First-principles data

Task: estimate the PET-OMAD-S (machine-learned potential) result for Nb$_{4}$CN$_{3}$ (space group #166) (remark: without LO-TO splitting).
Answer: top optical phonon 670 cm⁻¹

Q: What does PBE give for HfZr$_{3}$O$_{8}$ (space group #25) (+1.6% (100) biaxial strain) (remark: without LO-TO splitting)?
A: The top optical phonon is 668 cm⁻¹.

Q: What does RPBE give for Ba$_{2}$HfTe$_{4}$ (space group #139) (remark: without LO-TO splitting)?
A: The top optical phonon is 182 cm⁻¹.

Task: estimate the PBEsol result for NaCl-type AgCl (-0.75% [110] uniaxial strain) (remark: without LO-TO splitting).
Answer: top optical phonon 121 cm⁻¹
Experimentally, unstrained AgCl (Fm-3m) has a highest zone-centre phonon of 105 cm⁻¹ (290 K, far-infrared reflection).

Task: estimate the SevenNet-l3i5 (machine-learned potential) result for La$_{6}$ZnAlC$_{2}$ (space group #123) (remark: without LO-TO splitting).
Answer: top optical phonon 347 cm⁻¹

Task: estimate the PBE result for TiSiC$_{2}$ (space group #156) (under biaxial strain of +2% in the (0001) plane, other dimensions fixed) (remark: without LO-TO splitting).
Answer: top optical phonon 685 cm⁻¹

Task: estimate the r2SCAN result for CdHgSSe (space group #160) (-1.5% [0001] uniaxial strain, lateral dimensions fixed) (remark: without LO-TO splitting).
Answer: top optical phonon 263 cm⁻¹

Task: estimate the PBE+D3(BJ) result for W2SSe3 (space group P3m1) (-1% uniaxial strain along [1-100]) (remark: without LO-TO splitting).
Answer: top optical phonon 414 cm⁻¹

Q: What does r2SCAN+D3(BJ) give for MoSTe (space group #160) (-2.4% (0001) biaxial strain) (remark: without LO-TO splitting)?
A: The top optical phonon is 428 cm⁻¹.

Q: What does vdW-DF-C09 give for MgZn2O3 (space group I-4m2) (remark: without LO-TO splitting)?
A: The top optical phonon is 599 cm⁻¹.

Q: What does PBEsol give for InGaPBi (space group Pmm2) (remark: without LO-TO splitting)?
A: The top optical phonon is 286 cm⁻¹.

Q: What does GFN1-xTB (tight binding) give for HfNb$_{3}$S$_{8}$ (space group #121) (remark: without LO-TO splitting)?
A: The top optical phonon is 301 cm⁻¹.